copper(II) oxide [P4₂/mmc] was studied in revPBE, where its volume per atom equals 11.6 A^3/atom. Measurements on CuO (C2/c) find a volume of 10.11 Å³/atom (diffraction). Within DFT-PBEsol, beta′-AuZn is found to have a volume per atom of 15.3 A^3/atom. Measurements on AuZn (Pm-3m) find a volume of 16.23 Å³/atom (diffraction). AuAg [Fd-3m] was studied in PET-OMat-S (machine-learned potential), where its volume per atom equals 17.8 A^3/atom. Within DFT-PBE, BSi₂V [R3m] is found to have a volume per atom of 12.5 A^3/atom. Ge₂S₅SbV [P3m1] was studied in DFT (LDA), where its volume per atom equals 18.9 A^3/atom. CdHgZn2S4 [P3m1] (+1% biaxial strain in the (10-10) plane) was studied in DFT-PBEsol, where its volume per atom equals 22.2 A^3/atom. cuprous sulfide [P4₃2₁2] (uniaxially strained by -1% along [110]) was studied in DFT-PBEsol, where its volume per atom equals 14.1 A^3/atom. When unstrained Cu2S (P43212) is measured, the volume is 15.02 Å³/atom (diffraction). Within GFN1-xTB (tight binding), rock-salt titanium monocarbide [Fm3̄m] (under 9 GPa) is found to have a volume per atom of 9.5 A^3/atom. When TiC (Fm-3m) at ambient pressure is measured, the volume is 10.13 Å³/atom (diffraction).